DFT results

[DFT-LDA] tetragonal Cd1 O2 Sn1 (#129): formation energy = -1.15 eV/atom
[SevenNet-0 (machine-learned potential)] Fe2Co3Mn3 (R-3m): formation energy = 0.03 eV/atom
[r2SCAN meta-GGA] cubic Ca1 O6 Sn1 Sr1 Zr1 (#216): formation energy = -3.00 eV/atom
[DFT (PBE)] rock-salt LuS (Fm-3m): formation energy = -1.80 eV/atom; vs experimental value: formation enthalpy = -416.6 kJ/mol (powder, 298 K, Knudsen effusion mass spectrometry with Gibbs-Duhem integration)
[r2SCAN meta-GGA] post-perovskite CaIrO₃: formation energy = -1.90 eV/atom
[PBE+rVV10L] TiMoSe4 (Imma): formation energy = -0.71 eV/atom
[MACE-MPA-0 (machine-learned potential)] trigonal ordered Al₀.₅In₀.₅As (#156): formation energy = -0.15 eV/atom
[r2SCAN meta-GGA] orthorhombic ordered W₀.₂₅Mo₀.₇₅S₂ (#25) (remark: doubtful: it includes the strain energy of another functional's geometry): formation energy = -0.97 eV/atom
[DFT (PBEsol)] tetragonal Ge1 O4 Zr1 (#119): formation energy = -2.55 eV/atom
[PBE+U] Tl2VO3 (Pnma): formation energy = -1.74 eV/atom
[DFT-LDA] orthorhombic N2 O1 Si2 (#36) (remark: doubtful: it includes the strain energy of another functional's geometry): formation energy = -1.91 eV/atom; vs experimental value: formation enthalpy = -887.5 kJ/mol (sinoite, 298.15 K)
[MACE-MPA-0 (machine-learned potential)] NaBiS2 (Fdd2): formation energy = -0.74 eV/atom